First-principles data

Crystal, Symmetry, Case, expt., Method, Remark, Result
K2RbAsF6, Fm-3m, -, -, HSE06, -, computed smallest direct gap 5.450 eV; median energy of the optical transitions 12.49 eV
TlSrF3, No. 221, -, -, HSE06, -, computed smallest direct gap 5.892 eV; median energy of the optical transitions 9.698 eV
InAlB2N4, P3m1, -, -, HSE03, -, computed smallest direct gap 1.821 eV; median energy of the optical transitions 9.489 eV
Li5PS, P4/mmm, -, -, HSE06, -, computed smallest direct gap 2.880 eV; hole mass (harmonic mean over directions) 0.423 m_e
KNaNb2O6, No. 38, -, -, rSCAN, -, computed smallest direct gap 2.998 eV
Mg3P2O8, No. 64, -, -, r²SCAN, -, computed smallest direct gap 6.348 eV
Ag3AsO4, No. 161, -, "Ag3AsO4 (P-43n): band gap = 1.55 eV (powder, diffuse reflectance)", LDA, doubtful: the gap is so narrow that the bands may be crossed or inverted, computed smallest direct gap 0.160 eV
BaHfSb2O8, No. 12, -1.5% biaxial strain in the (001) plane, -, LMBJ, -, computed smallest direct gap 5.041 eV
C3H12InN, No. 160, -, -, PBEsol+D3, -, computed smallest direct gap 4.973 eV
ilmenite-type ZnGeO3, R-3, +1.5% shear strain between [1-100] and [0001], -, SCAN, -, computed smallest direct gap 3.226 eV
Ga3Se2S, P3m1, at 2 GPa, -, rev-vdW-DF2, -, computed smallest direct gap 0.771 eV
Zr4N2O5, I4cm, +1% biaxial strain in the (110) plane, -, DD-r²SCANH, -, computed smallest direct gap 4.142 eV